Calculated properties

Compound  Space group  Case  experiment  Theory  Calculated band gap [eV]
Lu2ZrIn  P4/mmm  -  -  DFT-HSE06  0.0
calcium pyrovanadate  P-1  ε = +3% along [010], all other strain components zero  unstrained Ca2V2O7 (P-1): band gap 2.67 eV (powder, UV-visible absorption edge)  DFT-HSE06  4.5
skutterudite iridium triantimonide  -  -2.4% biaxial (111) strain at constant perpendicular cell length  -  optB88-vdW  0.2
KGaSiSeS3  P1  -  -  AM05  3.1